DFT results

Q: What does r2SCAN+D4 give for LaZn3As3 (Pnma)?
A: The volume per atom is 21.1 A^3/atom.
In the lab, it shows a volume of 21.41 Å³/atom (296 K, diffraction).

Task: estimate the a search for hops corrected in HSE06 (with a learned potential, which alone relaxed some or all structures) result for double perovskite NiMnSc2O6.
Answer: HSE06 migration barrier of interstitial Cu along the lowest-energy path 0.9 eV

Task: estimate the r²SCAN result for Cd2Zn2TeSe3 (C2).
Answer: computed direct gap E_g^dir 1.27 eV

Task: estimate the r2SCAN+rVV10 result for a (100) slab of MgCd3Se4 (P-43m).
Answer: surface energy γ 0.60 J/m²